| formula | symmetry | case | functional | remark | result | measured |
|---|---|---|---|---|---|---|
| triclinic C12H7NO3 | P-1 | - | HSE06+D3 | - | calculated VBM–CBM gap 2.99 eV | - |
| NaBiTi2O6 | R3 | +2.4% biaxial strain in the (0001) plane | PBEsol+U | - | strain energy per atom 13.28 meV/atom; mean in-plane stress σ∥ (positive = tensile) 7.497 GPa | - |
| triclinic Rb4AuI2Cl | P-1 | - | PBEsol | doubtful | CBM effective mass 0.81 m_e | - |
| ZrP2O6H2 | P-3m1 | +0.8% biaxial strain in the (0001) plane | HSE06+D3 | - | volume 12.9 A^3/atom | unstrained ZrP2O6H2 (P-3m1): volume 12.89 Å³/atom (diffraction) |
| monoclinic C4H4S2 | P2_1 | - | LDA | doubtful | directionally averaged hole effective mass (harmonic mean) 3.563 m_e | - |
| TiPtGe | P-43m | - | PET-OMat-S (machine-learned potential) | - | polycrystalline transverse sound velocity 2.110 km/s; elastic Debye temperature θD 265.8 K | - |
| petzite (Ag3AuTe2) | - | - | r2SCAN | - | directionally averaged hole effective mass (harmonic mean) 0.683 m_e | - |
| CuAgAl2Te4 | P1 | +3% biaxial strain in the (001) plane | HSE06 | - | calculated smallest direct gap 0.715 eV; strain energy per atom 12.80 meV/atom; mean in-plane stress σ∥ (positive = tensile) 2.318 GPa | - |
| cubic Ir21B6Sn2 | Fm-3m | - | PBEsol | - | D(E) averaged from about 0.4 eV below to about 0.4 eV above EF 0.664 states/eV per atom | - |
| orthorhombic LaGaPBi | C222_1 | - | r²SCAN-L | doubtful: it includes the strain energy of another functional's geometry | formation energy from the elements -0.74 eV atom⁻¹ | - |
| tetragonal barium strontium aluminum oxide (Ba2SrAlO) | P4/mmm | - | PBEsol | - | C33 66.86 GPa; C44 26.08 GPa; Poisson's ratio (Voigt–Reuss–Hill average) 0.255; longitudinal sound velocity vl (polycrystalline) 3.880 km/s; polycrystalline transverse sound velocity 2.225 km/s; elastic Debye temperature θD 237.6 K | - |
| tetragonal Co-Fe-Pt-Ni compound Co4Fe2PtNi3 | P4mm | - | PBEsol | - | net magnetization 1.43 Bohr magnetons per atom | - |
| rhombohedral Fe6C3N2 | R-3m | - | r2SCAN | - | D(E) averaged from about 0.4 eV below to about 0.4 eV above EF 0.827 states/eV per atom | - |
| monoclinic strontium calcium gallium arsenide (Sr2CaGa2As4) | C2/m | - | HSE12s | - | calculated smallest direct gap 0.440 eV | - |
| rhombohedral Sr2La2ZnW2O12 | R-3m | - | PBEsol | - | formation energy from the elements -2.78 eV atom⁻¹ | - |
| Bi2OS2 | P4/nmm | -2.25% biaxial strain in the (001) plane, other dimensions held | HSE06+D3 | - | calculated VBM–CBM gap 1.29 eV | Bi2OS2 (P4/nmm): optical gap 0.99 eV (from a Tauc plot that assumes a direct transition, at an unstated temperature, by diffuse reflectance, on a powder) |